DFT results

According to r²SCAN, WTiSiGe3 (C2) has an electron-phonon resistivity at 300 K of 54.6 μΩ cm. According to GGA-PBEsol, TiNi6Si4 (P-6m2) has an electron-phonon resistivity at 300 K of 49.9 μΩ cm. According to r²SCAN, rubidium cadmium trichloride (RbCdCl3) (P63/mmc) has a cell volume per atom of 29.1 A^3/atom. In experiments on RbCdCl3 (Pnma), the volume is 26.90 Å³/atom (diffraction). According to HSE, MgZn3S2Te2 (R3m) has a computed bandgap of 1.46 eV. At the PET-MAD-S 1.6 (machine-learned potential) level, lithium hydride (LiH) (R3m) (biaxial ε_∥ = -4.5%, (0001) plane) shows an energy relative to the unstrained structure of 13.13 meV/atom and a mean in-plane stress (negative in compression) of -6.306 GPa. According to HSE, Pt2Cu3 (R-3m) has a computed bandgap of 0.00 eV. At the GGA-PBEsol level, CsSnTeS2 (P1) (remark: without LO-TO splitting) shows a highest phonon wavenumber at q = 0 (without LO–TO splitting) of 439 cm^-1. According to r²SCAN-L, MgSc2Au (Fm-3m) has a cell volume per atom of 20.5 A^3/atom.